DFT results

DFT-r2SCAN predicts that InGa2Al3N6 in Cm has a formation energy from the elements of -1.00 eV per atom.
MACE-MPA-0 (machine-learned potential) gives PbCd4SeTe4 in R3m a formation energy from the elements of -0.45 eV per atom.
PBE+D4 predicts that Na6S2O8FCl in Fm-3m has a formation energy from the elements of -2.01 eV per atom.
PET-OMat-S (machine-learned potential) predicts that GaN in P-6m2 (remark: doubtful: it includes the strain energy of another functional's geometry) has a formation energy from the elements of 0.39 eV per atom. In experiments on GaN (P63mc), the formation enthalpy is -160 kJ/mol (298 K, thermochemical tables).
PBE+D3 gives LiAlI4 (lithium tetraiodoaluminate) in P-4m2 (remark: doubtful: it relaxed to a cell whose proportions differ from the given one's by over 8%) a formation energy from the elements of -0.88 eV per atom.
DFT-PBEsol gives CdHgSTe in R3m a formation energy from the elements of -0.27 eV per atom.
MACE-MPA-0 (machine-learned potential) gives Pt2In3Ga in P-4m2 a formation energy from the elements of -0.50 eV per atom.
DFT-PBE gives Ca2TiSnO6 in Fm-3m (remark: doubtful: it includes the strain energy of another functional's geometry) a formation energy from the elements of -2.54 eV per atom.